Computed values

When tetragonal LaNbO4 (-0.8% biaxial strain in the (001) plane) is calculated with DFT (r2SCAN) (remark: without LO-TO splitting), the highest optical phonon frequency at Γ is 813 cm-1. In the lab, unstrained LaNbO4 (monoclinic fergusonite, C2/c) shows a highest zone-centre phonon of 803.4 cm⁻¹ (powder, 300 K, Raman spectroscopy). We ran hybrid DFT (HSE06) on ZnO [P63mc] (+1% biaxial strain in the (11-20) plane) and found that its cell volume per atom is 12.0 Å³/atom. When monoclinic CaIn2Bi [C2/m] is calculated with r²SCAN+SOC, the calculated energy gap is 0.00 eV. We ran DFT (r2SCAN) on chalcopyrite ZnGeP2 [I-42d] (-1% biaxial strain in the (001) plane) and found that its static dielectric constant is 12.1. Experimentally, unstrained ZnGeP2 (chalcopyrite, I-42d) has a static permittivity of 11.48. We ran DFT (r2SCAN) on monoclinic SrAl4S7 [C2/c] and found that its lattice parameter along the a axis is 16.44 Å, its b is 10.89 Å, its c is 6.817 Å, its ρ is 2.382 g/cc, its mean nearest-neighbour distance is 2.291 Å and its angle β between the conventional lattice vectors a and c is 106.4 °. When HZnOF [Pnma] (+1.5% shear strain between [100] and [010]) is calculated with PET-OMat-S (machine-learned potential), the minimum optical phonon frequency ω_min at the Γ point (imaginary modes negative) is 60.21 cm-1. When tetragonal Li2Al2SiGe [P-4m2] is calculated with DFT (LDA), the arithmetic mean of the Voigt and Reuss shear moduli is 55.01 GPa, the polycrystalline Young's modulus (Hill) is 129.3 GPa, the largest normal-mode wavenumber at the simulation cell's Brillouin-zone center is 414.0 cm-1, the E_mix (ref. LiAlGe and LiAlSi, both F-43m) is -0.365 meV per atom, the Hill-averaged Poisson ratio is 0.176 and the longitudinal acoustic velocity (polycrystalline average) is 7.097 km s⁻¹. When monoclinic BiSb3Te6 [Cm] is calculated with rVV10, the cell volume per atom is 35.1 Å³/atom. When Ge2Sc2S2Te3 [R3m] is calculated with OFR2, the hole conductivity effective mass (directional harmonic mean) is 1.719 m₀. When Ta3Pd [Cmmm] is calculated with DFT (r2SCAN), the average DOS within approximately ±0.2 eV of the Fermi level is 0.942 states/eV per atom, the average Fermi velocity is 4.142 10⁵ m/s, the arithmetic mean of the Voigt and Reuss shear moduli is 57.68 GPa, the polycrystalline Young's modulus (Hill) is 158.5 GPa, the Hill-averaged Poisson ratio is 0.374 and the longitudinal acoustic velocity (polycrystalline average) is 4.268 km s⁻¹. We ran hybrid DFT (HSE06) on tetragonal FePtCu2 [P4mm] and found that its minimum optical phonon frequency ω_min at the Γ point (imaginary modes negative) is 91.72 cm-1. We ran DD-r²SCANH on monoclinic HfSiGe2O8 [P2/m] and found that its calculated Eg^dir is 4.803 eV. When Heusler ScCu2In [Fm-3m] is calculated with DFT (r2SCAN), the average DOS within approximately ±0.2 eV of the Fermi level is 0.350 states/eV per atom and the average Fermi velocity is 6.241 10⁵ m/s. We ran hybrid DFT (HSE06) on orthorhombic HfPb2GeO8 [Cmm2] (on the lattice of HfSn2GeO8) and found that its calculated energy gap is 2.57 eV. When RbMgTlF4 [I4mm] (on the lattice of KMgTlF4) is calculated with DFT (r2SCAN) (remark: without LO-TO splitting), the highest optical phonon frequency at Γ is 465 cm-1. When NbW5V2 [I4/mmm] is calculated with DFT-PBEsol (remark: without LO-TO splitting), the highest optical phonon frequency at Γ is 295 cm-1. When CuAu-I-type MnNi is calculated with DFT (r2SCAN), the cell volume per atom is 12.4 Å³/atom. Experiment gives it a volume of 11.89 Å³/atom (diffraction). We ran SevenNet-0 (machine-learned potential) on monoclinic RhPt5 [C2/m] (+1.2% uniaxial strain along [100]) and found that its minimum optical phonon frequency ω_min at the Γ point (imaginary modes negative) is 48.19 cm-1. We ran PET-OMat-S (machine-learned potential) on orthorhombic B5PAs2Sb2 [Imm2] and found that its arithmetic mean of the Voigt and Reuss shear moduli is 101.3 GPa, its polycrystalline Young's modulus (Hill) is 235.4 GPa, its Hill-averaged Poisson ratio is 0.163, its empirical Vickers hardness estimate is 15.29 GPa, its longitudinal acoustic velocity (polycrystalline average) is 6.914 km s⁻¹ and its polycrystalline transverse sound velocity is 4.389 km s⁻¹. When Mg5Zn [P-62m] is calculated with DFT (r2SCAN), the basal-plane ρe-ph at 300 K is 9.255 μΩ·cm, the phonon resistivity ρph parallel to c at T = 300 K is 6.404 μΩ·cm, the electron-phonon coupling parameter is 0.309 and the mean free path le of conduction electrons at 300 K is 15.94 nm. When ZnHgSn2P3Sb [P1] is calculated with DFT (r2SCAN), the ρ is 5.727 g/cc, the mean nearest-neighbour distance is 2.480 Å, the lattice parameter along the a axis is 5.926 Å, the b is 5.948 Å, the c is 7.214 Å and the mean Hg-site bond distance (CN = 4) is 2.617 Å. We ran DFT (r2SCAN) on orthorhombic CdGa2O4 [Imma] and found that its cell volume per atom is 11.4 Å³/atom. When rhombohedral SrMgS2O8 [R-3] (on the lattice of BaMgS2O8) is calculated with DFT-PBEsol, the calculated Eg^dir is 5.743 eV. We ran r²SCAN+SOC on HfPd2 [Fmmm] and found that its average DOS within approximately ±0.4 eV of the Fermi level is 0.515 states/eV per atom. We ran hybrid DFT (HSE06) on hexagonal RbAlPH [P63mc] (-1.5% biaxial strain in the (0001) plane) and found that its calculated Eg^dir is 3.460 eV, its strain energy is 3.537 meV per atom and its average in-plane stress (σxx + σyy)/2 (tensile > 0) is -1.764 GPa. When tetragonal Mg4PdCu [I422] is calculated with BLYP, the minimum optical phonon frequency ω_min at the Γ point (imaginary modes negative) is 119.8 cm-1. When SrInClBr2 [P21/m] is calculated with r²SCAN-L, the calculated energy gap is 3.12 eV. When ScZrMn4 [F-43m] is calculated with DFT (r2SCAN) (remark: doubtful: the cells may be in different spin or electronic states, so their differences needn't come from the stated change), the single-crystal elastic constant C44 is 62.67 GPa and the maximum spin magnetic moment on a single atom is 3.486 Bohr magnetons. When CaCo2Si2 [I4/mmm] (+2% uniaxial strain along [110]) is calculated with MACE-MPA-0 (machine-learned potential), the cell volume per atom is 15.2 Å³/atom. We ran evGW0@r²SCAN on tetragonal InGaAl2N4 [I-42m] (+2.4% biaxial strain in the (001) plane, other dimensions held) and found that its calculated Eg^dir is 3.040 eV. We ran MACE-MPA-0 (machine-learned potential) on rhombohedral MgHgO2 [R-3m] (remark: without LO-TO splitting) and found that its highest optical phonon frequency at Γ is 642 cm-1. When orthorhombic InAlPAs [Pmm2] (-3.6% biaxial strain in the (010) plane) is calculated with DFT (LDA), the cell volume per atom is 22.3 Å³/atom.